Simulation summary

1. C$_{30}$H$_{32}$N$_2$O$_2$ in P$\bar{1}$, at 1 GPa: r²SCAN+D3(BJ) (remark: without LO-TO splitting) highest-frequency Γ mode without LO–TO splitting 3211 1/cm
2. AgRh$_7$ in Fm$\bar{3}$m: GFN1-xTB (tight binding) (remark: without LO-TO splitting) highest-frequency Γ mode without LO–TO splitting 218 1/cm
3. CdPb$_2$Te$_3$ in I4/mmm: SevenNet-0 (machine-learned potential) (remark: without LO-TO splitting) highest-frequency Γ mode without LO–TO splitting 127 1/cm
4. GaLiS$_2$ in I$\bar{4}$2d: r²SCAN (remark: without LO-TO splitting) highest-frequency Γ mode without LO–TO splitting 380 1/cm
5. AuCu$_2$GaS$_4$ in I$\bar{4}$2m: PET-OMat-S (machine-learned potential) (remark: without LO-TO splitting) highest-frequency Γ mode without LO–TO splitting 328 1/cm
6. Al$_2$B$_2$NP$_3$ in P3m1: PBEsol (remark: without LO-TO splitting) highest-frequency Γ mode without LO–TO splitting 855 1/cm
7. F$_6$SrV in Fm$\bar{3}$m: PET-OMat-S (machine-learned potential) (remark: without LO-TO splitting) highest-frequency Γ mode without LO–TO splitting 611 1/cm
8. BaS$_3$Ti in P3m1: SevenNet-l3i5 (machine-learned potential) (remark: without LO-TO splitting) highest-frequency Γ mode without LO–TO splitting 357 1/cm [lab value: BaS3Ti (hexagonal room-temperature phase, P63cm): highest zone-centre phonon = 385 cm⁻¹ (300 K, polarized Raman)]